DFT results

Crystal, Symmetry, System, Functional, Remark, Result, experiment
Ta2TiVC4, C2/m, -, DFT (PBEsol), -, a 10.11 angstrom; b lattice parameter 3.075 angstrom; cell parameter along the c axis 5.323 angstrom; density ρ 10.37 g/cm³; ⟨d_NN⟩ 2.147 angstrom; cell angle beta (conventional cell) 100.1 degrees, -
HfPdS4, #10, -, DFT (LDA), doubtful: it includes the strain energy of another functional's geometry, ΔH_f -0.9 eV atom⁻¹, -
InSbSTe2, R3m, -, DFT (LDA), doubtful: it includes the strain energy of another functional's geometry, ΔH_f -0.3 eV atom⁻¹, -
ZnHfSi2O7, #5, -, hybrid DFT (HSE06), -, theoretical band gap E_g 6.0 eV, -
α-cristobalite SiO2, P41212, at 1.5 GPa, r2SCAN+rVV10, without LO-TO splitting, highest phonon wavenumber at q = 0 (without LO–TO splitting) 1169 cm⁻¹, "SiO2 (P41212) at ambient pressure: highest zone-centre phonon 1196 cm⁻¹ (powder, infrared spectroscopy)"
ordered Mg0.75Cd0.25F2, #47, -, DFT (LDA), -, ΔH_f -3.3 eV atom⁻¹, -
2H-CuGaO2, #194, -, PBEsol+D4, -, lowest zone-centre optic mode frequency (negative when imaginary) 50.46 cm⁻¹; one-third of the trace of the high-frequency dielectric tensor 6.072; zero-frequency electronic refractive index (directional average) 2.464, -
In2Ga3AlAs6, Cm, +1.5% biaxial strain in the (001) plane, MACE-MPA-0 (machine-learned potential), -, cell volume per atom 26 Å^3/atom, -
cubic RbPbI3, Pm-3m, -, DFT (PBE), without LO-TO splitting, highest phonon wavenumber at q = 0 (without LO–TO splitting) 61 cm⁻¹, -
ordered Na0.5Li0.5Se, #156, -, DFT (PBEsol), -, cell volume per atom 22 Å^3/atom, -
Hf2TiSiO8, #119, "+2.4% [110] uniaxial strain, lateral dimensions fixed", DFT (PBEsol), doubtful, d_min(Hf–first shell) 2.089 angstrom, -
HfCl4, #13, "biaxial ε_∥ = +1.5%, (001) plane", PBE+D3(BJ), -, cell volume per atom 28 Å^3/atom, unstrained HfCl4 (P2/c): volume 27.35 Å³/atom (diffraction)